CeRh3 (Pm-3m): calculated and measured properties

Lattice constant a. Calculations give 3.991 Å with AM05, 4.018 Å with r2SCAN+D4, 3.969 Å with DFT-LDA, 4.009 Å with vdW-DF-cx, 3.992 Å with revPBE+D3, 4.031 Å with vdW-DF3-opt2, 4.002 Å with MS2, 4.015 Å with r2SCAN+rVV10, 4.032 Å with DFT (r2SCAN), 4.083 Å with B3LYP, 4.013 Å with PBE+D3, 4.06 Å with DFT (PBE), 4.008 Å with PBE0 and 3.998 Å with DFT (PBEsol). Experiment gives 4.02 Å (Cu3Au type) and 4.023 Å (diffraction).

Volume. Calculations give 16.38 Å³/atom with DFT (r2SCAN), 16.37 Å³/atom with vdW-DF3-opt2, 17.02 Å³/atom with B3LYP, 15.98 Å³/atom with DFT (PBEsol), 16.13 Å³/atom with r2SCAN+D3, 15.63 Å³/atom with DFT-LDA, 17.39 Å³/atom with LAK, 16.09 Å³/atom with PBE0, 16.38 Å³/atom with optB86b-vdW, 16.98 Å³/atom with revPBE, 16.73 Å³/atom with DFT (PBE), 16.18 Å³/atom with r2SCAN+rVV10, 16.72 Å³/atom with PET-OMat (a learned potential that was trained on PBE), at its own relaxed structure and not DFT's and 16.07 Å³/atom with hybrid DFT (HSE06). In the lab it is 16.28 Å³/atom (diffraction).

Band gap. Calculations give 0.00 eV with DFT (PBE) and 0.00 eV with DFT (r2SCAN). Measurements give 0 eV (a metal, no gap).